[DFT-PBEsol] La₄AsP₃ [Pm-3m, No. 221]: cell volume per atom = 27.1 Å3/atom
[DFT-PBE] MoVC [P3m1], on the lattice of TaVC: near-Fermi-level density of states (DOS, window half-width ≈ 0.2 eV) = 0.528 states/eV per atom, average Fermi velocity = 4.267 10⁵ m/s
[DFT-PBE] face-centered cubic aluminum: near-Fermi-level density of states (DOS, window half-width ≈ 0.4 eV) = 0.406 states/eV per atom, Drude plasma energy ħω_p averaged over directions = 12.47 eV, orientation-averaged ρλ product = 5.003 10⁻¹⁶ Ω m²; vs experiment: plasma energy 15 eV, product of resistivity and mean free path 7.6 10⁻¹⁶ Ω m² (single crystal, by Fuchs' model, residual resistivity against thickness)
[DFT-PBEsol] InAl2PAs2 [I-4m2], +1.5% biaxial strain in the (001) plane, other dimensions held: harmonic mean of the directional hole effective masses = 0.186 m₀, strain energy = 5.062 meV/atom, average in-plane stress (tensile positive) = 2.243 GPa